Simulation summary

compound, symmetry, case, method, cell volume per atom [Å³/atom], experiment
Co5Ni, P2/m, -1.5% biaxial strain in the (001) plane, EAM (force field), 11.3, -
wurtzite GaBi, P63mc, -, PBEsol, 31.6, -
IrSn2, Fm-3m, -, MS2, 21.1, volume 21.22 Å³/atom (diffraction)
BaFe2Al9, P6/mmm, -0.5% isotropic strain within the (0001) plane, PET-MAD-S 1.6 (machine-learned potential), 17.9, -
Mo2HfTiO8, Immm, -, MACE-MPA-0 (machine-learned potential), 12.1, -
bronze-phase TiO2, -, uniaxial [010] strain of +2%, GFN1-xTB (tight binding), 10.7, unstrained TiO2 (P42/mnm): volume 10.40 Å³/atom (diffraction)
FeCoPdNi, Pmmm, -, vdW-DF-cx, 11.9, -
CuF2, P42/mnm, -2.4% isotropic strain within the (001) plane, PBEsol, 11.0, unstrained CuF2 (P21/c): volume 11.57 Å³/atom (diffraction)
MnPtS2, C2/m, -, PBE, 18.2, -
TlAsS2, R-3m, -, r2SCAN, 22.9, TlAsS2 (P21/c): volume 25.76 Å³/atom (diffraction)
AuAlCl4, C2/m, -, PBE+D3(BJ), 23.0, -
Cu2TlTe2, I4/mmm, at 1 GPa, MACE-MPA-0 (machine-learned potential), 24.8, -
layered perovskite Sr2RuO4, I4/mmm, -1.5% biaxial strain in the (001) plane, PBEsol, 13.1, unstrained Sr2RuO4 (I4/mmm): volume 13.56 Å³/atom (diffraction)
PI3, P63, -, LDA, 34.3, -
LiErSe2, R-3m, -1.2% isotropic strain within the (0001) plane, MACE-MPA-0 (machine-learned potential), 22.6, -
Li3In, Fm-3m, uniaxial [110] strain of +1.5%, SevenNet-0 (machine-learned potential), 18.4, -